formula  space group  system  measured  method  remark  result
tetragonal Cs3InF6  I4/mmm, tetragonal  -  -  HLE17  -  hole effective mass (harmonic mean over directions) 2.320 m_0; median ħω of optical transitions 15.18 eV
monoclinic Se3Te2  Cc, monoclinic  +1.2% (001) biaxial strain  Te0.4Se0.6 (alloy, P3121): band gap = 1.25 eV (film, transmittance and reflectance)  HSE06+D3(BJ)  -  calculated Eg^dir 1.675 eV
kyanite (Al2SiO5)  -  +2% (001) biaxial strain  unstrained Al2SiO5 (P-1): volume = 9.17 Å³/atom (diffraction)  PET-MAD-S 1.6 (machine-learned potential)  -  average volume per atom 9 Å³/atom
trigonal Ni4Cu5Ru3  P3m1, trigonal  -  -  r²SCAN  -  DOS near EF (about ±0.4 eV) 0.830 states/eV per atom; spin polarization near EF -38.88 %; largest local magnetic moment (spin contribution) 1.447 Bohr magnetons
CsRbLi2GeO4  P-1  -  -  GGA-PBEsol  -  average volume per atom 15 Å³/atom
tetragonal Zr5Ru4In  P4/mmm, tetragonal  [100] axis strained by +2.4%, remaining dimensions unchanged  -  r²SCAN  doubtful  DOS near EF (about ±0.2 eV) 0.339 states/eV per atom
tetragonal Mg2HfPb  P4/mmm, tetragonal  sheared by +6.75% between the [100] and [001] axes  -  GGA-PBEsol  -  DOS near EF (about ±0.2 eV) 0.471 states/eV per atom; Fermi-surface average of vF 5.714 10⁵ m/s; strain energy Es 15.07 meV atom⁻¹; stress in shear 3.366 GPa
orthorhombic scandium digermanide  Cmcm, orthorhombic  -  -  HSE  -  DOS near EF (about ±0.2 eV) 0.307 states/eV per atom
cubic CoPdAs  F-43m, cubic  -  -  r²SCAN  -  D_calc 9.000 g/cm^3; mean nearest-neighbour distance 2.433 angstrom; a-axis length 5.618 angstrom; shortest Pd nearest-neighbor distance 2.433 angstrom
tetragonal In5CN4  I4/m, tetragonal  +0.75% (110) biaxial strain  -  r²SCAN  -  calculated band gap 0.0 eV
La4Y2Ge3Se3  P-1  -  -  GGA-PBEsol  -  DOS near EF (about ±0.4 eV) 0.404 states/eV per atom; energy relative to the C2/m ordering 0.075 meV atom⁻¹
monoclinic LaYbH2O4  Pm, monoclinic  -2.4% (100) biaxial strain  -  HSE  4f levels left out  calculated Eg^dir 5.611 eV; median ħω of optical transitions 11.97 eV; strain energy Es 8.628 meV atom⁻¹; mean biaxial stress (tension positive) -4.765 GPa
trigonal LaCuSeSO8  P3m1, trigonal  -  -  SevenNet-l3i5 (machine-learned potential)  -  average volume per atom 15 Å³/atom
Ta3Co2Ga3  P-62m  -  -  r²SCAN  -  D_calc 12.13 g/cm^3; mean nearest-neighbour distance 2.571 angstrom; a-axis length 6.710 angstrom; c lattice constant 3.055 angstrom; ⟨d⟩ from the Ta site to its 12 NNs 2.772 angstrom
monoclinic C16H8F2N2O2  P21/c, monoclinic  -  C16H8F2N2O2 (P21/c): optical gap = 1.66 eV (film, 20 nm, UV-vis absorption)  PBEsol0  -  calculated band gap 2.3 eV
trigonal plutonium(III) oxysulfide  P-3m1, trigonal  -  -  optPBE-vdW  without LO-TO splitting  highest-frequency Γ mode without LO–TO splitting 387 1/cm
Lu2C2N4O  C2/c  -1.5% biaxial strain in the (001) plane  -  HSE  -  calculated band gap 4.9 eV
PbCl2-type stannous chloride  -  starting from the orthorhombic Pnma phase  formation enthalpy = -325.1 kJ/mol (298 K)  SevenNet-l3i5 (machine-learned potential)  doubtful: it includes the strain energy of another functional's geometry  formation energy from the elements -1.0 eV atom⁻¹
monoclinic HfZrGa2  C2, monoclinic  -  -  GGA-PBEsol  -  average volume per atom 18 Å³/atom
Co6AlGa  P4/mmm  -0.75% biaxial strain in the (110) plane  -  GGA-PBEsol  -  a-axis length 3.620 angstrom; c lattice constant 6.638 angstrom; D_calc 8.599 g/cm^3; mean nearest-neighbour distance 2.455 angstrom; minimum first-shell coordination distance d_min of Ga 2.455 angstrom; largest Ga–ligand distance in the first coordination shell 2.580 angstrom
U2PtC2  I4/mmm  -  -  GGA-PBEsol  -  vt (polycrystal) 1.897 km/s; Debye characteristic temperature from elastic data 258.0 K
hexagonal tungsten diselenide  P-6m2, hexagonal  under 4 GPa  WSe2 (2H, P63/mmc) at ambient pressure: smallest direct gap = 1.71 eV (77 K, A exciton transition energy, exciton binding not added)  evGW@r2SCAN  -  calculated Eg^dir 2.463 eV
orthorhombic ZrTa4Mo  Amm2, orthorhombic  +3% (010) biaxial strain  -  CHGNet 0.3.0 (machine-learned potential)  -  strain energy Es 11.62 meV atom⁻¹; mean biaxial stress (tension positive) 3.385 GPa
monoclinic Sn5S2Se2Te  C2/m, monoclinic  -  -  r²SCAN  -  calculated band gap 0.0 eV
orthorhombic red lead  Pbam, orthorhombic  +1% (001) biaxial strain  unstrained Pb3O4 (P42/mbc): band gap = 2.1 eV (powder, optical)  HSE  -  calculated band gap 2.1 eV
monoclinic HfTiVSe6  Cm, monoclinic  -3% uniaxial deformation along [010]  -  r2SCAN+D3(BJ)  -  calculated band gap 0.0 eV
rhombohedral Fe3CoSi4  R3, rhombohedral  -  -  LDA  -  net spin moment 0.2 Bohr magnetons per atom
murdochite-type Mg6MnO8  -  -  -  PBEsol+SOC  -  net spin moment 0.2 Bohr magnetons per atom
cubic YNi4Cd  F-43m, cubic  -0.5% (001) biaxial strain  -  PET-OMat-S (machine-learned potential)  -  strain energy Es 0.448 meV atom⁻¹; mean biaxial stress (tension positive) -1.010 GPa
TiPtRu2Si4  Pm  on the lattice of TiPtNi2Si4  -  LAK  -  DOS near EF (about ±0.2 eV) 0.524 states/eV per atom
tetragonal TiSiSe  P4/nmm, tetragonal  -  -  PET-OMAD-S (machine-learned potential)  -  Hill-averaged shear modulus GH 78.40 GPa; Young's modulus (Voigt–Reuss–Hill average) 192.3 GPa; elastic stiffness coefficient c11 218.9 GPa; elastic stiffness coefficient c12 94.53 GPa; elastic stiffness coefficient c13 74.79 GPa; elastic stiffness coefficient c33 152.1 GPa
tetragonal CdZnS2  P-4m2, tetragonal  +1.6% (110) biaxial strain  -  GW (G₀W₀@PBE)  -  calculated Eg^dir 2.251 eV